Crystal  Space group  Case  Theory  V/N [Å^3/atom]  measured
monoclinic TaMo$_{5}$N$_{6}$  C2/m  -1.2% strain applied along the [010] axis  GGA-PBEsol  10  -
monoclinic HfTi$_{2}$IrSi$_{4}$  Pm  -  GGA-PBE  15  -
monoclinic ordered InBr$_{0.25}$Cl$_{0.25}$I$_{0.5}$  Cm  at p = 0.5 GPa  r2SCAN meta-GGA  34  -
cubic MnPtNi$_{6}$  Fm-3m  -  GGA-PBEsol  11  -
trigonal In$_{3}$NPAs  P3m1  -  PET-OMAD-S (machine-learned potential)  23  -
monoclinic MnFe$_{2}$Ni$_{3}$  C2/m  -1.5% (100) biaxial strain  PET-OMat-S (machine-learned potential)  11  -
zinc-blende ZnS  F-43m  -  Stillinger-Weber (force field)  20  volume 20.51 Å³/atom (diffraction)
hcp elemental cadmium  -  -  GGA-PBEsol  21  volume 21.59 Å³/atom (diffraction)
Y2Sc3In2N7  R3m  -  GGA-PBEsol  12  -
cubic Mn$_{3}$Fe$_{5}$  Im-3m  -  PET-OMat-S (machine-learned potential)  11  -
tetragonal magnesium dibromide  P4$_{2}$/mnm  -  PET-MAD-S 1.6+D3(BJ) (machine-learned potential)  26  -
tetragonal Fe$_{6}$Ga$_{2}$C  P4/mmm  -3.6% (100) biaxial strain  PET-OMat-S (machine-learned potential)  11  -